Calculated properties

With r2SCAN meta-GGA, we obtain for monoclinic NbMg₂LuN₄ (C2/c) a volume of 11 Å³ per atom.
With DFT (PBE), we obtain for VPt3 (P63/mmc) a volume of 15 Å³ per atom. Experiment gives VPt3 (Pm-3m) a volume of 14.59 Å³/atom (diffraction).
With r2SCAN+rVV10, we obtain for tetragonal OsCr₂O₆ (P4₂/mnm) a volume of 10 Å³ per atom.
With r2SCAN meta-GGA, we obtain for monoclinic ZnFe₃B₂ (C2/m) a formation energy of -0.2 eV per atom.
Calculations on tetragonal PtBaGe₃ (I4mm) with DFT (PBE) yield a density of 8.25 g/cm³, an energy above competing phases of -93 meV/atom, a cohesive energy of 4.37 eV/atom and a states at Fermi level of 0.32 per eV per atom.
Calculations on Li4TiO4 (I41/a) with r2SCAN meta-GGA yield a formation energy of -2.5 eV per atom.
With r2SCAN+U, we obtain for AlVF6 (R-3) a bulk modulus of 36 GPa.
With r2SCAN+U, we obtain for orthorhombic NiSrLiF₆ (Pmmm) a formation energy of -2.9 eV per atom.